Calculated properties

MgSn₅O₆ (P4mm), under biaxial strain of +1.2% in the (001) plane
functional: PBE+D3(BJ)
atomic volume: 18 A^3/atom

Ga₂PAs (Cm), under biaxial strain of +2.4% in the (010) plane
functional: MACE-MPA-0 (machine-learned potential)
atomic volume: 23 A^3/atom

cubic strontium titanate, at 3 gigapascals
functional: rigid-ion Morse (force field)
atomic volume: 12 A^3/atom
measured: SrTiO3 (Pm-3m) at ambient pressure: volume = 11.91 Å³/atom (diffraction)

ZrGeSi₂O₈ (C2)
functional: DFT-PBE
atomic volume: 18 A^3/atom

ZrW5N6 (C2/m)
functional: MACE-MPA-0 (machine-learned potential)
atomic volume: 11 A^3/atom

MgZn3O4 (Amm2), -2.4% biaxial strain in the (010) plane
functional: rigid-ion Morse (force field)
atomic volume: 12 A^3/atom

KLaSn₂O₆ (I4̄2m), under biaxial strain of -0.75% in the (001) plane
functional: DFT-PBEsol
atomic volume: 13 A^3/atom

HfZr₂Ga (Fm3̄m)
functional: DFT-PBE
atomic volume: 21 A^3/atom

Al₄P₂AsBi (Pmm2), at 1.5 gigapascals
functional: DFT-PBE
atomic volume: 24 A^3/atom

ZrAlB₄ (Pmmm)
functional: DFT (LDA)
atomic volume: 9 A^3/atom

BaEuSi₄ (Pnma)
functional: PBE+U
atomic volume: 27 A^3/atom

rock salt cesium fluoride, at 1 gigapascals
functional: DFT (LDA)
atomic volume: 24 A^3/atom
measured: CsF (Fm-3m) at ambient pressure: volume = 27.11 Å³/atom (diffraction)

ScTaPd6 (P4/mmm), +1.5% uniaxial strain along [001]
functional: CHGNet 0.3.0 (machine-learned potential)
atomic volume: 16 A^3/atom

HfZr₃O₈ (P4̄m2), uniaxial [001] strain of -1.6%
functional: DFT-PBE
atomic volume: 11 A^3/atom

CuInI₄ (P3̄m1), under biaxial strain of -1.2% in the (0001) plane
functional: PBE+D3(BJ)
atomic volume: 31 A^3/atom

Pb2LaTaO6 (C2/m)
functional: DFT-PBEsol
atomic volume: 15 A^3/atom

AuCr₂CoO₄ (C2/m)
functional: DFT-PBE
atomic volume: 12 A^3/atom

SrZrO3 (P4mm)
functional: DFT (LDA)
atomic volume: 14 A^3/atom
measured: SrZrO3 (Pnma): volume = 13.79 Å³/atom (diffraction)

CsMgBiH6 (P3m1)
functional: SevenNet-0 (machine-learned potential)
atomic volume: 19 A^3/atom

PtGe3Se3Te (P4/mmm)
functional: DFT-r2SCAN
atomic volume: 22 A^3/atom

Eu3PdNiAg (P21/m)
functional: PBE+U
atomic volume: 27 A^3/atom

FeNbS₄ (P6̄m2), under biaxial strain of +1.5% in the (0001) plane
functional: rev-vdW-DF2
atomic volume: 18 A^3/atom

Sc₂CS (P3m1), under biaxial strain of -2.25% in the (0001) plane
functional: DFT-PBE
atomic volume: 20 A^3/atom

RuPdGeSi (P2₁)
functional: BLYP
remark: doubtful: this method may have relaxed the cell to another structure than the given one
atomic volume: 16 A^3/atom

K2LuCuI6 (Fm-3m)
functional: PET-OMat-S (machine-learned potential)
atomic volume: 40 A^3/atom

tetragonal perovskite lead titanate
functional: DFT-PBE
remark: doubtful: it relaxed to a cell whose proportions differ from the given one's by over 8%
atomic volume: 14 A^3/atom
measured: volume = 12.66 Å³/atom (90 K, diffraction)

SnSiO4 (Cmmm), -4.5% biaxial strain in the (100) plane
functional: MACE-MPA-0 (machine-learned potential)
atomic volume: 10 A^3/atom

cubic perovskite bismuth ferrite
functional: LAK
remark: doubtful
atomic volume: 12 A^3/atom
measured: BiFeO3 (R3c): volume = 12.40 Å³/atom (10 K, diffraction)

Ba₂HfTiO₆ (Pmm2)
functional: DFT-PBEsol
atomic volume: 14 A^3/atom

RuNb2N3 (P-62m)
functional: DFT-r2SCAN
atomic volume: 11 A^3/atom

cubic rubidium hexabromostannate
functional: PET-OMat-S+D3(BJ) (machine-learned potential)
atomic volume: 34 A^3/atom

TiS2 (P-3m1)
functional: PBE+D3(BJ)
atomic volume: 18 A^3/atom
measured: volume = 19.14 Å³/atom (diffraction)